Calculated properties

Ni2CuPb in Pmmn, No. 59 / DFT-PBEsol / density of states within about 0.4 eV of the Fermi level 0.578 states/eV per atom
Y2Si3Ge3 in C2/m, No. 12, (2+2) SL / PET-OMAD-S (machine-learned potential) / volume 19.2 Å³ per atom
SnPbBi2O4Cl2 in Amm2, No. 38 / DFT-r2SCAN / energy of formation -1.42 eV per atom
Ag2Cd2InGa in Pm / DFT-r2SCAN / energy of formation 0.03 eV per atom
MoWCoNi in P4/mmm, No. 123, (2+2) SL / SevenNet-l3i5 (machine-learned potential) / volume 13.3 Å³ per atom
BaSrCaIn2Sb4 in P21/m, No. 11, (2+2) SL / MACE-MPA-0 (machine-learned potential) / bulk modulus 28 GPa
MnCoGe in Pnma / v2-sregTM / density of states within about 0.4 eV of the Fermi level 0.446 states/eV per atom / spin polarisation near the Fermi level -17.37 % / largest spin moment on one atom 3.298 μB [experimental value: ordered moment 3.54 μB (for Mn, 1.2 K, neutron powder diffraction)]
NbRuO4 in Cmmm, No. 65, (1+1) SL / DFT-r2SCAN / volume 11.2 Å³ per atom
Ti2CuAl3 in P-6m2 / MACE-MPA-0 (machine-learned potential) / elastic Debye temperature 561.4 K
B2 PtAl / SCAN / density of states within about 0.4 eV of the Fermi level 0.316 states/eV per atom
MnFeW2P4 in P-3m1, 1 + 1 superlattice / PBEsol+SOC / calculated band gap 0.00 eV
CrMoB3 in C2/m, No. 12, (2+2) SL / MACE-MPA-0 (machine-learned potential) / bulk modulus 316 GPa
Mo2AsP in Pmm2, No. 25, (3+3) SL / DFT-PBEsol / density of states within about 0.4 eV of the Fermi level 0.443 states/eV per atom
V3Ru in Cmcm, No. 63 / DFT-PBEsol / volume 13.0 Å³ per atom
K4Sn4As2SbP in Cm, No. 8 / DFT (LDA) (remark: doubtful: it includes the strain energy of another functional's geometry) / energy of formation -0.38 eV per atom
ZrTiNb4Cd2 in P-4m2, 1 + 1 superlattice / DFT-HSE06 / density of states within about 0.4 eV of the Fermi level 0.877 states/eV per atom